## TiTaCN (space group P4/mmm)
LAK results
mean atomic volume: 10.6 Å^3/atom

## Al2NP (space group P3m1), -2% biaxial strain in the (0001) plane
PET-OMat-S (machine-learned potential) results
mean atomic volume: 14.8 Å^3/atom

## ordered Ta$_{0.5}$Nb$_{0.5}$ (space group #65)
DFT-PBEsol results
mean atomic volume: 17.6 Å^3/atom

## HfZr2O6 (space group P-3m1), at 2 GPa
DFT-PBE results
mean atomic volume: 11.0 Å^3/atom

## cubic KCdF$_{3}$
PET-OMat-S (machine-learned potential) results
mean atomic volume: 17.8 Å^3/atom
lab value: KCdF3 (Pnma): volume 16.13 Å³/atom (diffraction)

## A15 Cr$_{3}$Si
DFT-PBEsol results
mean atomic volume: 11.1 Å^3/atom
lab value: volume 11.81 Å³/atom (diffraction)

## Y$_{2}$GeSiO$_{7}$ (space group #8)
r²SCAN+rVV10 results
mean atomic volume: 13.5 Å^3/atom

## AlIn3Sb2As2 (space group Cmm2), at 3 GPa
DFT (LDA) results
mean atomic volume: 27.9 Å^3/atom

## Cd$_{2}$ZnSe$_{3}$ (space group #156)
Stillinger-Weber (force field) results
mean atomic volume: 25.9 Å^3/atom

## CoCu$_{3}$ (space group #166)
PET-OMat-S (machine-learned potential) results
mean atomic volume: 11.5 Å^3/atom

## Mg$_{3}$FeSi$_{2}$O$_{8}$ (space group #26), +1.5% [010] uniaxial strain
SevenNet-0 (machine-learned potential) results
mean atomic volume: 11.0 Å^3/atom

## rutile (TiO$_{2}$), pressure: 7.5 GPa
DFT-PBEsol results
mean atomic volume: 10.0 Å^3/atom
lab value: TiO2 (P42/mnm) at ambient pressure: volume 10.39 Å³/atom (300 K, diffraction)